DFT results

rutile (TiO₂), (100) slab, film 13.8 angstroms in thickness | LAK | VBM depth below vacuum 8.09 eV [observed: TiO2 (P42/mnm): ionisation energy = 7.67 eV (single crystal, (110) face, UPS work function plus XPS valence-band edge)]
(11-20)-oriented CdZnO₂ surface (P3m1), film 6.9 angstroms in thickness | PBEsol | VBM depth below vacuum 5.92 eV
Na4MgTe2Cl2 (I4/mmm), (100) surface, 8.8 Å film | LDA | VBM depth below vacuum 4.53 eV
(11-20)-oriented PbCdTe₂ surface (R-3m), film 6.6 angstroms in thickness | PBE | VBM depth below vacuum 4.54 eV
(110)-oriented K₆Cl₅Br surface (P2/m), film 11.8 angstroms in thickness | HSE06 | VBM depth below vacuum 6.25 eV
(11-20)-oriented InGa₂Al₂Sb₅ surface (R3m), film 4.5 angstroms in thickness | r²SCAN | VBM depth below vacuum 5.18 eV
La2O2Te (I4/mmm), (101) surface, 3.9 Å film | PBE | VBM depth below vacuum 3.42 eV
(100)-oriented InBAlAs₃ surface (Imm2), film 7.6 angstroms in thickness | HSE06 (remark: doubtful: the step to a band edge, which was taken from another method's bands, may not hold here) | VBM depth below vacuum 4.63 eV
(11-20)-oriented Ga₂Al₂As₃Sb surface (R3m), film 8.2 angstroms in thickness | PBEsol | VBM depth below vacuum 5.01 eV
Hf₂ZrS₂Se₄ (Cm), 2D form, thickness of 2 layers | LDA | VBM depth below vacuum 5.93 eV
PbICl, 2D form | revPBE (remark: doubtful) | VBM depth below vacuum 6.59 eV
(010)-oriented HfSiO₄ surface (Cmmm), film 6.5 angstroms in thickness | PBEsol | VBM depth below vacuum 7.34 eV
rhombohedral BN, 2D form, thickness 1 layer | HSE06 | VBM depth below vacuum 6.62 eV
(11-20)-oriented rhombohedral Al₄C₃ surface, film 8.3 angstroms in thickness | B3LYP | VBM depth below vacuum 5.23 eV
(001)-oriented monoclinic HfO₂ surface, film 5.3 angstroms in thickness | PBEsol | VBM depth below vacuum 7.12 eV
(010)-oriented Mg₂ZnO₃ surface (Immm), film 8.6 angstroms in thickness | r2SCAN+rVV10 | VBM depth below vacuum 5.16 eV
(010)-oriented Ti₂SnGeO₈ surface (Immm), film 9.8 angstroms in thickness | r²SCAN | VBM depth below vacuum 7.76 eV
(10-10)-oriented GaN surface, film 5.5 angstroms in thickness | PBE0@PBE | VBM depth below vacuum 6.98 eV [observed: GaN (P63mc): ionisation energy = 7.5 eV (p-type; sum of electron affinity and band gap)]
InAlS3 (R-3), (10-10) surface, 5.5 Å film | LDA | VBM depth below vacuum 6.55 eV
MoSeTe (P63mc), sheet, 2 layers | LDA (remark: doubtful) | VBM depth below vacuum 5.74 eV
2H β-GaSe, 2D form, thickness of 4 layers | PBEsol+D3 | VBM depth below vacuum 5.13 eV [observed: GaSe (phase not stated): ionisation energy = 5.4 eV]
(110)-oriented zinc-blende ZnS surface (F-43m), film 5.7 angstroms in thickness | LDA | VBM depth below vacuum 6.05 eV [observed: ionisation energy = 7.5 eV ((110) face, photoemission)]
Sn3GeSe8 (P-3m1), sheet, 1 layer | PBE+D3(BJ) | VBM depth below vacuum 5.85 eV
BiBr3 (P-31m), sheet, 1 layer | rSCAN | VBM depth below vacuum 7.54 eV
Pb₄I₇Br, 2D form | LDA | VBM depth below vacuum 6.45 eV
Pb₅Ge₃Se₈, 2D form | PBEsol+SOC (remark: doubtful) | VBM depth below vacuum 4.31 eV
(001)-oriented LiAlO₂ surface (P4₁2₁2), film 14.1 angstroms in thickness | PBEsol | VBM depth below vacuum 6.36 eV
(11-20)-oriented KBiS₂ surface (R-3m), film 12.3 angstroms in thickness | RPBE | VBM depth below vacuum 4.26 eV
GeSiO4 (P21/c), (001) surface, 4.7 Å film | SCAN | VBM depth below vacuum 7.74 eV
MgBi2TiO6 (R-3), (11-20) surface, 11.3 Å film | PBEsol | VBM depth below vacuum 5.72 eV
GeSb₂Te₄ (R3m), 2D form, thickness of 2 layers | r2SCAN+rVV10 (remark: doubtful) | VBM depth below vacuum 4.21 eV
PbHgSe₂ (R3m), 2D form, thickness 1 layer | rev-vdW-DF2 (remark: doubtful) | VBM depth below vacuum 5.95 eV